First-principles data

Crystal  Symmetry  System  Method  Average volume per atom [Å³ per atom]  experimental value
NiPdSi2  P2_1/m, no. 11  -  DFT (LDA)  13.0  -
TaMg2FeO6  Fm-3m, no. 225  -  DFT-PBEsol  10.9  -
V2O5  I4/mmm, no. 139  under 2 GPa  DFT-PBEsol  15.0  V2O5 (Pmmn) at ambient pressure: volume = 12.65 Å³/atom (diffraction)
Al2Zn2O5  P6_3/mmc, no. 194  under 4 GPa  PET-OMat-S (machine-learned potential)  10.3  -
NbTiCN  P4/mmm, no. 123  -  DFT-PBEsol  10.2  -
SnAl2BaO6  Imm2, no. 44  -  rigid-ion Morse (force field)  11.1  -
CuPt-ordered GaInAs2  R3m, no. 160  -  PET-MAD-S 1.6+D3(BJ) (machine-learned potential)  25.3  -
TaNbO5  Pmc21  -  PET-OMAD-S (machine-learned potential)  17.6  -
Mg2AsI  R3m, no. 160  (0001) biaxial strain, ε = +3%  DFT-PBEsol  32.4  -
Al4AsP3  P-43m  -  DFT-PBE  21.5  -
Zn3Cd2Mg2Te7  R3m, no. 160  -  DFT-PBE  32.9  -
rhombohedral CsGeCl3  -  -  DFT-PBE  33.7  -
CoAl7  P-6m2  -  DFT-PBEsol  15.2  -
Ni2Co2GeSi3  Pm, no. 6  (001) biaxial strain, ε = +1.6%  DFT-PBE  12.6  -
hexagonal Sb2Te  P-3m1  -  DFT (LDA)  30.2  -
NiSi2  I4/mmm  -  MACE-MPA-0 (machine-learned potential)  12.2  NiSi2 (Fm-3m): volume = 13.17 Å³/atom (diffraction)